DFT results

- Mg2RhCu3 in R-3m, (01-12) surface: r2SCAN+rVV10 workfunction 4.1 eV
- Hf6Cu7Zn16 in Fm-3m, No. 225, (1 0 0) surface plane: r²SCAN workfunction 4.0 eV
- Ta2VOs in Fm-3m, No. 225, (1 1 1) surface plane: r²SCAN workfunction 3.7 eV
- Ca3InO in Pm-3m, No. 221, (2 1 0) surface plane: r²SCAN workfunction 2.8 eV
- TiCo2B4 in Immm, No. 71, (0 0 1) surface plane, spin-restricted: r²SCAN workfunction 5.1 eV
- BaCu4As2 in R-3m, (11-20) surface: PBEsol workfunction 3.6 eV
- TiTaMo in C2/m, No. 12, (0 0 1) surface plane: r2SCAN+rVV10 workfunction 3.7 eV
- Nb3SnC in Cmcm, No. 63, (0 1 1) surface plane: r²SCAN workfunction 3.9 eV
- Zr5NiSn3 in P63/mcm, No. 193, (10-12) surface plane, spin-restricted: r²SCAN workfunction 4.0 eV
- CsCl-type OsSi, (1 0 0) surface plane: r²SCAN workfunction 4.6 eV
- Ni4Si in Cmmm, No. 65, (1 5 1) surface plane: r²SCAN workfunction 5.0 eV
- MgRh2Ge in Fm-3m, No. 225, (1 1 0) surface plane: r2SCAN+rVV10 workfunction 4.5 eV
- Ca11Cu4In9 in Cmmm, No. 65, (1 1 0) surface plane: r2SCAN+rVV10 workfunction 2.6 eV
- MoCoP2 in P63/mmc, (10-12) surface, no spin: r²SCAN workfunction 4.9 eV
- NbV5C3 in C2/m, (111) surface: r2SCAN+rVV10 workfunction 4.3 eV
- CuTeSe in P213, No. 198, (2 0 1) surface plane: r2SCAN+rVV10 workfunction 5.1 eV
- Sc2RhGa in P4/mmm, (110) surface: r2SCAN+rVV10 workfunction 4.0 eV
- MgTi4N5 in Immm, No. 71, (1 0 5) surface plane: r²SCAN workfunction 2.8 eV
- Ni2TiSi in P63/mmc, No. 194, (10-16) surface plane, spin-restricted: r²SCAN workfunction 4.0 eV
- Zr3Ti2Ga3 in P63/mcm, No. 193, (0001) surface plane: r2SCAN+rVV10 workfunction 3.6 eV
- FeCo2B in Pnma, No. 62, (1 2 0) surface plane: r²SCAN workfunction 4.5 eV
- RbMo3Te3 in P63/m, (21-30) surface: r2SCAN+rVV10 workfunction 3.6 eV
- W2MnB2 in P4/mbm, No. 127, (3 1 0) surface plane: r²SCAN workfunction 4.5 eV
- Pd2PtCu in Cmmm, No. 65, (1 0 0) surface plane: r²SCAN workfunction 4.9 eV
- HfCuGe2 in P4/nmm, No. 129, (1 1 1) surface plane: r²SCAN workfunction 4.6 eV
- Zr4Ti3 in P63/m, (12-33) surface: r²SCAN workfunction 3.4 eV
- La2EuO3 in P-3m1, (10-13) surface: r2SCAN+rVV10 workfunction 2.7 eV
- Ti5Ga3 in I4/mcm, No. 140, (1 1 2) surface plane: r²SCAN workfunction 3.7 eV
- WIr2 in Cmcm, No. 63, (0 1 0) surface plane: r²SCAN workfunction 5.0 eV
- Th3Ga2 in P4/mbm, No. 127, (2 0 1) surface plane: r²SCAN workfunction 3.5 eV
- SrAl4 in I4/mmm, No. 139, (1 1 2) surface plane: r2SCAN+rVV10 workfunction 3.9 eV [expt.: SrAl4 (body-centred tetragonal, I4/mmm): work function 3.05 eV (film, (001) face, UPS secondary electron cutoff)]
- Ti6ZnSb in Pm-3, No. 200, (3 2 1) surface plane: PBEsol workfunction 3.7 eV